PBEsol predicts that orthorhombic Tm2MgNi4In (space group Pmm2) has a mean atomic volume of 16.8 Å^3/atom.
r²SCAN gives Ruddlesden-Popper strontium orthotitanate a mean atomic volume of 13.6 Å^3/atom. In experiments on Sr2TiO4 (I4/mmm), the volume is 13.58 Å³/atom (diffraction).
r²SCAN predicts that tetragonal TaVO2(PO4)2 (space group P4/n) (spin-unpolarized) has a mean atomic volume of 11.5 Å^3/atom.
r²SCAN predicts that orthorhombic La2RhCuPb (space group Pmc21) has a mean atomic volume of 24.4 Å^3/atom.
r²SCAN+rVV10 predicts that TlAg2AuTe2 (space group C2/m) has a mean atomic volume of 25.8 Å^3/atom.
r²SCAN predicts that tetragonal V5Sb4 (space group I4/m) (spin-unpolarized) has a mean atomic volume of 18.6 Å^3/atom.
r²SCAN+rVV10 predicts that orthorhombic WOSe2 (space group Cmme) has a mean atomic volume of 22.6 Å^3/atom.
r²SCAN+rVV10 gives monoclinic Na5TeCl3 (space group Cm) a mean atomic volume of 27.1 Å^3/atom.
r²SCAN predicts that tetragonal GdPt7Pb2 (space group I4/mmm) has a mean atomic volume of 18.6 Å^3/atom.
r²SCAN gives rhombohedral NaInSe2 (space group R-3m) a mean atomic volume of 24.1 Å^3/atom. Measurements on NaInSe2 (R-3m) find a volume of 23.79 Å³/atom (diffraction).
r²SCAN predicts that Na2ZnSi2O6 (space group Fdd2) has a mean atomic volume of 12.8 Å^3/atom. As measured, Na2ZnSi2O6 (Fdd2) has a volume of 12.87 Å³/atom (diffraction).
PBE predicts that cubic Pd (palladium) (space group Fm-3m) (spin-unpolarized) has a mean atomic volume of 15.3 Å^3/atom. In the lab, Pd (Fm-3m) shows a volume of 14.71 Å³/atom (diffraction).
r²SCAN gives rhombohedral La3Pd4 (space group R-3) a mean atomic volume of 23.5 Å^3/atom.
r²SCAN predicts that hexagonal LaThAl4 (space group P6/mmm) has a mean atomic volume of 24.5 Å^3/atom.
r²SCAN gives orthorhombic La3Pt4Cu4 (space group Immm) a mean atomic volume of 19.4 Å^3/atom.
r²SCAN+rVV10 predicts that orthorhombic ScTiSb (space group Cmcm) has a mean atomic volume of 21.7 Å^3/atom.